[r2SCAN0] TeCl4 [C2/c]: calculated VBM–CBM gap = 4.91 eV
[DFT (LDA)] Ba2EuSbO6 [Fm-3m]: formation energy per atom = -2.84 eV atom⁻¹
[DD-RSH-CAM with spin-orbit coupling] SrSeO4 [P21/c], on the r2SCAN structure: calculated minimum direct band gap = 8.68 eV
[PBE+D3, Reuss's bound, as under hydrostatic pressure] stibnite Sb2S3 [Pnma]: incompressibility = 31 GPa; vs expt.: bulk modulus 26.9 GPa (pressure-volume equation of state)
[LAK] CuSiO3·H2O [R-3]: net magnetic moment μ = 0.04 μB/atom
[revPBE] tetragonal LiYF4 (remark: the highest polar mode's): ν_TO(Γ) = 372 cm^-1
[LAK] BaSn2S5 [Pccn]: mean atomic volume = 26.9 Å³ per atom; vs expt.: volume 25.21 Å³/atom (293 K, diffraction)
[rev-vdW-DF2] millerite (NiS) [R3m]: mean atomic volume = 13.7 Å³ per atom; vs expt.: volume 13.96 Å³/atom (diffraction)
[B3LYP] orthorhombic PbBr2, structure from r2SCAN with the rVV10 vdW correction: calculated minimum direct band gap = 4.55 eV; vs expt.: optical gap 3.97 eV (8 K, polarized reflectance)
[BEEF-vdW] claudetite (As2O3): mean atomic volume = 18.9 Å³ per atom; vs expt.: volume 15.41 Å³/atom (diffraction)
[vdW-DF2] LiCa3OsO6 [R-3c]: a-axis lattice constant = 9.496 Å, cell parameter along the c axis = 10.969 Å; vs expt.: a = 9.274, c = 10.78 Å (290 K, diffraction)
[B3LYP] beta-Ti3Au [Pm-3n]: a-axis lattice constant = 5.131 Å; vs expt.: a = 5.1 Å (cP8)
[rVV10] CsLiSO4 [Pnma]: mean atomic volume = 16.0 Å³ per atom; vs expt.: volume 16.19 Å³/atom (diffraction)
[r2SCAN+rVV10] GdB6 [Pm-3m]: local spin moment on Gd = 6.97 μ_B; vs expt.: ordered moment 6.9 μB (for Gd, neutron diffraction)
[revPBE] beta-FeSi2: formation energy per atom = -0.40 eV atom⁻¹; vs expt.: formation enthalpy -19.4 kcal/mol (β-lebeauite, 298 K)
[DFT (PBEsol)] Y2Fe14B [P42/mnm]: mean atomic volume = 12.4 Å³ per atom; vs expt.: volume 13.54 Å³/atom (diffraction)
[optB86b-vdW] rock-salt RbCl: ν_TO(Γ) = 123 cm^-1; vs expt.: zone-centre TO phonon 118 cm⁻¹ (single crystal, far-infrared absorption)
[r2SCAN+D4] monoclinic KClO3: mean atomic volume = 16.6 Å³ per atom; vs expt.: volume 17.05 Å³/atom (diffraction)
[RPBE] C15 HfZn2 [Fd-3m]: mean atomic volume = 17.1 Å³ per atom; vs expt.: volume 16.34 Å³/atom (diffraction)
[r2SCAN+D4] monoclinic Fe4Al13: formation energy per atom = -0.23 eV atom⁻¹
[LC-ωPBE] KNb3O8 [Cmcm], on the r2SCAN structure: calculated minimum direct band gap = 9.73 eV
[revPBE] Ag5SbS4 [Cmc21] (remark: it relaxed far from the starting structure): a-axis lattice constant = 7.650 Å, b-axis lattice constant = 12.982 Å, cell parameter along the c axis = 9.896 Å; vs expt.: a = 7.84, b = 12.47, c = 8.54 Å (diffraction, on the paper's own axes)
[DFT (PBEsol)] Ba2B10O17 [P-1] (remark: it relaxed far from the starting structure): mean atomic volume = 10.8 Å³ per atom; vs expt.: volume 10.64 Å³/atom (296 K, diffraction)
[r2SCAN+D3] chalcopyrite AgGaTe2: calculated VBM–CBM gap = 0.81 eV; vs expt.: band gap 1.15 eV
[r2SCAN0] α-PbAlO(BO3): effective isotropic shear modulus μ = 58.6 GPa, orientation-averaged Young's modulus = 146 GPa, Poisson coefficient ν in the isotropic approximation = 0.242, elastic tensor component C11 = 97.0 GPa, elastic tensor component C12 = 41.3 GPa, elastic tensor component C13 = 87.7 GPa
[optB88-vdW] B2 ZrRu: mean atomic volume = 17.4 Å³ per atom; vs expt.: volume 17.21 Å³/atom (diffraction)
[HSEsol] wolframite-type MgMoO4: low-frequency dielectric constant = 14.1; vs expt.: MgMoO4 (C2/m): static permittivity 7 (polycrystal, microwave measurement)
[revPBE] KYbSiS4 [P21] (remark: in its own antiferromagnetic order): net magnetic moment μ = 0.00 μB/atom
[DFT (LDA)] orthorhombic ZnSb [Pbca]: longitudinal wave velocity v_l = 4.00 km s⁻¹, transverse sound velocity = 2.27 km s⁻¹, Debye temperature = 263 K; vs expt.: longitudinal speed of sound 3.91 km/s (at room temperature, from ultrasonic elastic constants), transverse speed of sound 2.25 km/s (at room temperature, from ultrasonic elastic constants), Debye temperature 248 K (orthorhombic ZnSb, single crystal, calorimetric, heat capacity)
[revPBE+D3] Ba2ZnWO6 [Fm-3m]: low-frequency dielectric constant = 34.2; vs expt.: static permittivity 28.1 (ceramic, at 8 GHz, sintered at 1340 C)
[PBE+D3] beta-Ga2Se3: formation energy per atom = -0.57 eV atom⁻¹; vs expt.: Ga2Se3 (cubic, F-43m): formation enthalpy -408.8 kJ/mol (298 K)
[PBE0] Na2Zn3(SeO3)4 [C2/c], on the r2SCAN structure: calculated minimum direct band gap = 6.00 eV